DFT results

Within PBE+D3(BJ), monoclinic In2Sb2SeTe5 [No. 8] (on the lattice of Bi2Sb2SeTe5) (remark: doubtful) is found to have a D(E) averaged from about 0.2 eV below to about 0.2 eV above EF of 0.246 states/eV per atom. Within PBE, rhombohedral BiLiO3 [No. 167] (remark: without LO-TO splitting) is found to have a highest-frequency Γ mode without LO–TO splitting of 585 1/cm. Within MACE-MPA-0+D3(BJ) (machine-learned potential), tetragonal LuO8Si2Ta [No. 82] is found to have an elastic stiffness c44 of 86.72 GPa, a polycrystalline Poisson's ratio ν (Hill average) of 0.298, a polycrystalline P-wave velocity of 7.006 km s⁻¹, a transverse wave speed cT in a polycrystalline solid of 3.757 km s⁻¹ and an elastic Debye temperature θD of 583.2 K. fluorite-type CoSi2 was studied in optB88-vdW (remark: without LO-TO splitting), where its highest-frequency Γ mode without LO–TO splitting equals 314 1/cm. Within r²SCAN, ScFe3Pt3P4 [Amm2] (no spin) (remark: doubtful: it includes the strain energy of another functional's geometry) is found to have an energy difference E − E(FM start) of 115.4 meV per Fe atom. AlBNAs [P-6m2] (+2% uniaxial strain along [11-20], other dimensions held) was studied in PBE+D3(BJ), where its avg. NN distance rNN equals 1.893 Å, its shortest center-to-vertex distance in the B coordination polyhedron equals 1.893 Å and its maximum distance from B to its first-shell neighbors equals 1.903 Å. PbSO4 [Pmn21] was studied in SevenNet-0 (machine-learned potential), where its average volume per atom equals 16 Å³ per atom. hexagonal As2LuPZn3 [No. 187] (-0.5% uniaxial strain along [0001]) was studied in PBE0@PBE, where its calculated smallest direct gap equals 2.364 eV. monoclinic InN5Sc4 [No. 12] was studied in PBEsol, where its average volume per atom equals 11 Å³ per atom. Within PET-OMat-S (machine-learned potential), trigonal CdTe2Zn [No. 156] is found to have an average volume per atom of 33 Å³ per atom. Sr2SnTiO6 [Fm-3m] (at 10 GPa) was studied in PBEsol (remark: doubtful), where its electron effective mass m* equals 2.90 m_0. Within HSE06@PBE, trigonal MgO4Zn3 [No. 156] (+1% biaxial strain in the (0001) plane) is found to have a calculated band-gap energy of 2.9 eV. In the lab, MgO4Zn3 (alloy, P63mc) shows a band gap of 3.83 eV (film, optical absorption). Within MACE-MPA-0 (machine-learned potential), tetragonal HfO6Pb2Ti [No. 123] is found to have an average volume per atom of 13 Å³ per atom. monoclinic CdCoMg2O4 [No. 6] was studied in PET-OMat-S (machine-learned potential), where its lowest zone-center optical phonon frequency (negative if imaginary) equals 77.47 1/cm. trigonal Ga3InN4 [No. 156] was studied in GFN1-xTB (tight binding), where its bulk elastic modulus equals 93 GPa. monoclinic As2CdGe [No. 8] was studied in r²SCAN (remark: doubtful: it includes the strain energy of another functional's geometry), where its total-energy difference E − E(ordered I-42d) equals 131.0 meV/atom. Within PET-OMAD-S (machine-learned potential), delta-AuSn [No. 194] (+2% uniaxial strain along [1-100]) is found to have an average volume per atom of 23 Å³ per atom. Experimentally, unstrained AuSn (P63/mmc) has a volume of 22.35 Å³/atom (diffraction). Within rSCAN, portlandite CaH2O2 is found to have a directional harmonic mean hole mass ⟨1/mh*⟩⁻¹ of 1.314 m_0. rhombohedral Br3Li2 [No. 167] was studied in revPBE, where its calculated band-gap energy equals 0.0 eV. A 2D form of HfS4Zr was studied in PBE0@PBE, where its VBM depth below vacuum equals 7.3 eV. rhombohedral InTe [No. 160] (+1.2% biaxial strain in the (0001) plane) was studied in PBE+D3(BJ), where its strain along the (0001) plane normal equals -0.948 %. LaYAl2O6 [Fm-3m] was studied in MACE-MPA-0 (machine-learned potential), where its E_form equals -3.4 eV/atom. zinc blende GaN [No. 216] (+3% biaxial strain in the (001) plane, other dimensions held) was studied in optB88-vdW, where its E_strained − E_unstrained equals 21.45 meV/atom and its half-trace of the in-plane stress tensor (compression negative) equals 9.159 GPa. Hf4ZrCN4 [R3m] was studied in LDA (VWN), where its D(E) averaged from about 0.2 eV below to about 0.2 eV above EF equals 0.314 states/eV per atom.